Calculated properties

Y5Pd2Sb (I4/mcm); r2SCAN; V/N: 25.7 Å3/atom
TiNi (I4/mmm); r2SCAN; V/N: 13.4 Å3/atom; vs lab value: TiNi (P21/m): volume 13.68 Å³/atom (diffraction)
CsAg3S2 (C2/m); r2SCAN+rVV10; V/N: 23.7 Å3/atom; vs lab value: volume 24.09 Å³/atom (diffraction)
AgHgSI (Pmc21); r2SCAN; V/N: 30.2 Å3/atom; vs lab value: AgHgSI (Pmma): volume 29.06 Å³/atom (diffraction)
Na2LiGa (Fm-3m); r2SCAN; V/N: 24.1 Å3/atom
ReNi4 (I4/m); r2SCAN; V/N: 11.2 Å3/atom
LiIrS2 (R-3m); r2SCAN; V/N: 16.1 Å3/atom
Rb3SbS4 (I-43m); r2SCAN; V/N: 32.8 Å3/atom; vs lab value: Rb3SbS4 (Pnma): volume 32.73 Å³/atom (diffraction)
Si5Br12 (R3); r2SCAN+D4; V/N: 31.9 Å3/atom
CrIBr2 (P-1); r2SCAN+rVV10; V/N: 29.3 Å3/atom
Cu2NiO3 (Pmmn); r2SCAN; V/N: 9.8 Å3/atom
LuYCl3 (C2/m); HSEsol; V/N: 24.7 Å3/atom
rhombohedral Bi; PBE; V/N: 36.9 Å3/atom; vs lab value: volume 34.99 Å³/atom (4 K, diffraction)
CsTiF4 (P4/mmm); PBE; V/N: 18.3 Å3/atom; vs lab value: CsTiF4 (P4/nmm): volume 16.91 Å³/atom (diffraction)
CsK2Ag3P2 (R-3m); r2SCAN; V/N: 27.7 Å3/atom
K3Ag3P2 (R-3m); PBE; V/N: 27.4 Å3/atom
Cs2PtP2 (Cmcm); PBE; V/N: 33.2 Å3/atom
LaC2 (Pa-3); PBE; V/N: 17.9 Å3/atom; vs lab value: LaC2 (I4/mmm): volume 16.95 Å³/atom (diffraction)
Mn2GeN4 (Fd-3m); r2SCAN; V/N: 9.6 Å3/atom
Sm5CuBi3 (Pnma); r2SCAN; V/N: 29.7 Å3/atom
Fe2HfN3 (P-3m1); r2SCAN; V/N: 11.8 Å3/atom
Th3Sb4 (I-43d); r2SCAN; V/N: 30.3 Å3/atom; vs lab value: volume 29.51 Å³/atom (diffraction)
SrNp2O6 (C2/c); r2SCAN; V/N: 13.6 Å3/atom
CrBe2 (Fd-3m); r2SCAN; V/N: 9.5 Å3/atom
EuO2H (R-3m); PBE; V/N: 13.2 Å3/atom
Li3MnFe2F12 (I41md); HSE06; V/N: 11.0 Å3/atom
RbPbYF6 (P-6); r2SCAN; V/N: 14.8 Å3/atom
Cs2Te (Fm-3m); r2SCAN; V/N: 60.0 Å3/atom
EuSiO3 (Pm-3m); PBE; V/N: 10.3 Å3/atom
BaCuSeF (P4/nmm); r2SCAN+rVV10; V/N: 20.1 Å3/atom
TlLaSe2 (P63/mmc); HSEsol; V/N: 31.6 Å3/atom
YPdGa2 (Cmcm); r2SCAN; V/N: 18.3 Å3/atom